Computed values

Crystal & Symmetry & Case & Functional & Remark & Result & experiment \\
\hline
rhombohedral TaNbCN & R3m, No. 160 & - & r²SCAN & - & density of states within about 0.2 eV of the Fermi level 0.267 states/eV per atom; mean Fermi velocity 8.380 10⁵ m/s & - \\
hexagonal AgAl & P-6m2, No. 187 & (0001)-plane biaxial strain: +2% & PBE+SOC & - & density of states within about 0.2 eV of the Fermi level 0.262 states/eV per atom; mean Fermi velocity 9.618 10⁵ m/s & - \\
Cr2CN & P-6m2 & - & GGA-PBEsol & - & density of states within about 0.2 eV of the Fermi level 0.458 states/eV per atom & - \\
cubic MnCoAgGe & F-43m, No. 216 & - & SCAN & - & density of states within about 0.2 eV of the Fermi level 0.397 states/eV per atom; mean Fermi velocity 5.384 10⁵ m/s; spin polarisation near the Fermi level -33.91 %; largest spin moment on one atom 3.866 μB & - \\
Fe2As & P4/nmm & spins alternating (100) planes & GGA-PBEsol & - & density of states within about 0.2 eV of the Fermi level 1.421 states/eV per atom; largest spin moment on one atom 1.951 μB; energy relative to the ferromagnetic start 89.08 meV per Fe atom & Fe2As (P4/nmm): ordered moment = 2.05 μB (for Fe, 290 K, Fe II site) \\
cubic Co & Fm-3m, No. 225 & (001)-plane biaxial strain: -2.4% & r²SCAN & - & density of states within about 0.2 eV of the Fermi level 0.672 states/eV per atom; mean Fermi velocity 5.257 10⁵ m/s; spin polarisation near the Fermi level -63.07 %; largest spin moment on one atom 1.879 μB; energy relative to the unstrained cell 11.80 meV/atom; mean in-plane stress, positive in tension -7.108 GPa & Co (cubic close-packed (fcc), nanocrystalline, Fm-3m): ordered moment = 1.8 μB (film, 21.6 nm, for Co, 300 K, SQUID magnetometry) \\
orthorhombic Rb2Cu3S4 & Fmmm, No. 69 & - & WC & - & density of states within about 0.2 eV of the Fermi level 0.904 states/eV per atom & - \\
Ti4GaAl3 & Cmmm & - & optB88-vdW & - & density of states within about 0.2 eV of the Fermi level 0.843 states/eV per atom & - \\
orthorhombic WSe3 & Cmcm, No. 63 & - & GGA-PBEsol & - & density of states within about 0.2 eV of the Fermi level 0.488 states/eV per atom & - \\
hexagonal TaMoS4 & P-6m2, No. 187 & - & PBE+D3(BJ) & - & density of states within about 0.2 eV of the Fermi level 0.387 states/eV per atom; shear modulus (Hill average) 36.82 GPa; Young's modulus (Hill average) 91.99 GPa; elastic constant C11 212.7 GPa; elastic constant C12 61.92 GPa; elastic constant C13 8.86 GPa & - \\
orthorhombic Ti2TaPd3Si3 & Amm2, No. 38 & [010], [100] shear strain component = +4.5% & GGA-PBEsol & - & density of states within about 0.2 eV of the Fermi level 0.487 states/eV per atom; energy relative to the unstrained cell 11.68 meV/atom; shear stress 5.661 GPa & - \\
cubic Al & I-43d, No. 220 & - & optB88-vdW & doubtful & density of states within about 0.2 eV of the Fermi level 0.413 states/eV per atom & - \\